{"compound": "Hf2Ti2MoN5", "space_group": "R3m", "method": "SevenNet-0 (machine-learned potential)", "elastic constant C44 [GPa]": 125.8, "Poisson's ratio (Hill average)": 0.355, "longitudinal speed of sound in a polycrystal [km/s]": 5.984, "transverse speed of sound in a polycrystal [km/s]": 2.833, "elastic Debye temperature [K]": 433.0}
{"compound": "Eu2OTe", "space_group": "R-3m", "system": "+2.4% uniaxial strain along [11-20], other dimensions held", "method": "DFT (PBE)", "remark": "doubtful", "density of states within about 0.2 eV of the Fermi level [states/eV per atom]": 0.558, "spin polarisation near the Fermi level [%]": 96.22}
{"compound": "PdNi3Si8", "space_group": "Cmmm", "method": "r2SCAN meta-GGA", "density of states within about 0.4 eV of the Fermi level [states/eV per atom]": 0.272}
{"compound": "Pb2ZrSnO6", "space_group": "Pmm2", "method": "DFT (PBEsol)", "volume [Å³/atom]": 14.1}
{"compound": "Th2BiN2", "space_group": "I4/mmm", "method": "DFT (PBEsol)", "density of states within about 0.2 eV of the Fermi level [states/eV per atom]": 0.168, "shear modulus (Hill average) [GPa]": 40.95, "Young's modulus (Hill average) [GPa]": 103.9, "elastic constant C11 [GPa]": 163.5, "elastic constant C12 [GPa]": 58.14, "elastic constant C13 [GPa]": 42.06}
{"compound": "monoclinic indium(II) selenide", "space_group": "C2/m", "measured": "InSe (phase not stated): electron mass = 0.143 m_e", "method": "PBE+D3(BJ)", "electron effective mass [m_e]": 0.22}
{"compound": "silver aluminum ditelluride (AgAlTe2)", "space_group": "Pm", "system": "+1.5% uniaxial strain along [100]", "measured": "unstrained AgAlTe2 (I-42d): volume = 29.31 Å³/atom (diffraction)", "method": "DFT (PBEsol)", "volume [Å³/atom]": 27.0}
{"compound": "high quartz (silicon(IV) oxide)", "system": "+1.5% shear strain between [1-100] and [11-20]", "method": "PBE+D3(BJ)", "remark": "doubtful", "hole mass (harmonic mean over directions) [m_e]": 3.033}
{"compound": "Al2NP", "space_group": "P3m1", "system": "-1% biaxial strain in the (0001) plane", "method": "r2SCAN meta-GGA", "remark": "without LO-TO splitting", "highest zone-center phonon [cm-1]": 666}
{"compound": "La2PtSi6", "space_group": "Amm2", "method": "DFT (PBE)", "remark": "doubtful: it includes the strain energy of another functional's geometry", "formation energy [eV/atom]": -0.49}
{"compound": "W2SO9", "space_group": "P4/mmm", "method": "DFT (PBE)", "remark": "doubtful: the average over energy may be far from the value at the Fermi level itself, and can even change the other way", "density of states within about 0.4 eV of the Fermi level [states/eV per atom]": 0.297}
{"compound": "V3Pd12Cu8P6", "space_group": "Fm-3m", "method": "DFT (PBE)", "formation energy [eV/atom]": -0.15}
{"compound": "Ga5AlN5P", "space_group": "Cm", "system": "+1% uniaxial strain along [010]", "method": "DFT (PBE)", "lattice constant a [Å]": 12.24, "lattice constant b [Å]": 3.351, "lattice constant c [Å]": 7.907, "density [g/cm³]": 5.081, "mean distance to the nearest neighbour [Å]": 1.992, "shortest distance from N to its first shell of neighbours [Å]": 1.938}
{"compound": "B19′ NiTi", "measured": "volume = 13.73 Å³/atom (diffraction)", "method": "PET-OMat-S (machine-learned potential)", "volume [Å³/atom]": 13.7}
{"compound": "rutile tin(IV) oxide", "system": "+1% biaxial strain in the (001) plane", "measured": "unstrained SnO2 (P42/mnm): volume = 11.92 Å³/atom (diffraction)", "method": "DFT-LDA", "volume [Å³/atom]": 12.3}
{"compound": "Zn2GaSc3O8", "space_group": "Cm", "system": "on the lattice of Zn2GaAl3O8", "method": "DFT (PBE)", "computed band gap [eV]": 3.15}